Mg4GeSiO8 in P3m1, -1.6% [0001] uniaxial strain; rigid-ion Morse (force field); average volume per atom 11.0 Å^3/atom
MgZn2O3 in Cm; PBEsol; average volume per atom 11.8 Å^3/atom
InGa4As5 in Imm2; HSE06; theoretical direct band gap 0.746 eV [experimental value: Ga0.8In0.2As (alloy, F-43m): band gap 1.13 eV (film, 300 K, direct, epitaxial single crystal on (100) GaAs, n = 1e17 to 1e18 cm-3, electroreflectance)]
Si3CGe2 in Imm2, +2% [010] uniaxial strain; GFN1-xTB (tight binding); electronic density of states near the Fermi level (within about 0.2 eV) 0.054 states/eV per atom; energy relative to the unstrained structure 3.288 meV/atom; uniaxial stress σ (positive in tension) 2.856 GPa
NbWTe4, isolated sheet, uniaxially strained in-plane by +3%, normal to a shortest lattice vector; PW91; electronic density of states near the Fermi level (within about 0.2 eV) 0.688 states/eV per atom
V2AlC MAX phase in P63/mmc, +2% biaxial strain in the (0001) plane; PBE; electronic density of states near the Fermi level (within about 0.2 eV) 0.595 states/eV per atom; energy relative to the unstrained structure 9.452 meV/atom; average in-plane normal stress (+ tensile, − compressive) 6.278 GPa
GaAl2BSb4 in P3m1; SevenNet-0 (machine-learned potential); second-order elastic constant C44 11.50 GPa
BaCuTiO4 in I4mm, at 6 GPa; PBEsol; average volume per atom 12.0 Å^3/atom
SnGeSi6 in Amm2, +1.6% [010] uniaxial strain; GFN1-xTB (tight binding); energy relative to the unstrained structure 1.925 meV/atom; uniaxial stress σ (positive in tension) 1.658 GPa
GeSnS2Se2, isolated sheet; PBE+D3(BJ); CBM depth below vacuum 5.54 eV
LaMnGa2 in P4/mmm, +2.4% isotropic strain within the (001) plane; r2SCAN; magnetic moment 0.90 μ_B/atom
rock-salt ZnO in Fm-3m, +1.5% shear strain between [110] and [001]; r2SCAN; theoretical bandgap 1.55 eV [experimental value: unstrained ZnO (phase not stated): band gap 3.37 eV (bulk literature value)]
lonsdaleite (C); GW (G₀W₀@PBE); theoretical bandgap 4.46 eV [experimental value: C (diamond, Fd-3m): band gap 5.5 eV (bulk)]
Ga3Sb2As in P3m1, -1.5% isotropic strain within the (0001) plane; PBEsol; average volume per atom 26.1 Å^3/atom
FeSe in P4/nmm, +1.5% [110] uniaxial strain; rev-vdW-DF2 (remark: doubtful; without LO-TO splitting); highest-frequency Γ mode without LO–TO splitting 334 cm⁻¹
VCo2NiSi2 in Pmn21; PBE; electronic density of states near the Fermi level (within about 0.4 eV) 0.983 states/eV per atom
Hf2NbVGa12 in P4mm; PBE; lattice parameter a 3.931 Å; lattice constant c 17.12 Å
α-Bi; MACE-MPA-0 (machine-learned potential); average volume per atom 37.0 Å^3/atom [experimental value: volume 34.99 Å³/atom (4 K, diffraction)]
CrAlO2Cl2 in Pmm2, +1.5% [010] uniaxial strain; LDA+U (remark: doubtful); directional harmonic mean hole mass ⟨1/mh*⟩⁻¹ 1.251 m₀
Cr2CoGa in Fm-3m; RPBE; theoretical bandgap 0.00 eV
LiGaO2 in P3m1; r2SCAN; theoretical direct band gap 1.111 eV [experimental value: LiGaO2 (Pna21): band gap 5.6 eV (powder, optical band gap)]
Sr2TiSnO6 in P4/mmm; PBE; average volume per atom 13.2 Å^3/atom
HfTiCl8 in P2; PBE+D3(BJ); static relative permittivity 6.3
Pb2P2S7 in C2, -1% [001] uniaxial strain; PBEsol; directional harmonic mean hole mass ⟨1/mh*⟩⁻¹ 0.980 m₀; energy relative to the unstrained structure 0.112 meV/atom; uniaxial stress σ (positive in tension) -0.145 GPa
Al3NPAs in P3m1; PBE (remark: doubtful: it includes the strain energy of another functional's geometry); ΔHf -0.49 eV atom⁻¹
LuIn3 in Pm-3m, on the lattice of LaIn3; PBEsol; average nearest-neighbor distance 3.327 Å; ⟨dNN⟩ (Lu site, 12-fold coordination) 3.327 Å
Sn4SiGe3 in Cm; PBEsol; average volume per atom 28.1 Å^3/atom
FeSe2 in P63/mmc; revTPSS; theoretical bandgap 0.00 eV [experimental value: FeSe2 (Pnnm): band gap 0.9 eV]
GeSi2C2Sn in Imm2; PET-OMAD-S (machine-learned potential); average volume per atom 14.9 Å^3/atom
CdZn3Se2Te2 in Pm, +1.2% isotropic strain within the (001) plane; Stillinger-Weber (force field); average volume per atom 27.1 Å^3/atom
Ga2ScBN4 in Pm; PBEsol; electron effective mass 0.28 m₀
Ti in P6/mmm, at 3 GPa; vdW-DF; electronic density of states near the Fermi level (within about 0.2 eV) 1.004 states/eV per atom